DFT results

Task: estimate the DFT-LDA result for GaAl₃N₄ (P3m1).
Answer: volume 10.5 Å³/atom

Q: What does HSE06 hybrid DFT give for Cs₂MgH₄ (I4/mmm)?
A: The volume is 19.8 Å³/atom.
In experiments on Cs2MgH4 (Pnma), the volume is 23.59 Å³/atom (diffraction).

Q: What does GGA-PBEsol give for CGeSi₄ (P3m1)?
A: The volume is 16.9 Å³/atom.

Q: What does r2SCAN+SOC give for BaSrMgMoO₆ (F-43m) (P = 20 GPa)?
A: The volume is 11.5 Å³/atom.

Task: estimate the DFT-LDA result for Zr₃SSe₅ (P3m1) (P = 4 GPa).
Answer: volume 21.4 Å³/atom

Q: What does r2SCAN meta-GGA give for Au3AgCu2 (P4/mmm)?
A: The volume is 15.5 Å³/atom.

Task: estimate the DFT-LDA result for KSrCO₃F (P-6m2).
Answer: volume 15.0 Å³/atom
Measurements on KSrCO3F (P-6m2) find a volume of 16.07 Å³/atom (293 K, diffraction).

Task: estimate the DFT-LDA result for TiGaSi (Cmcm).
Answer: volume 14.4 Å³/atom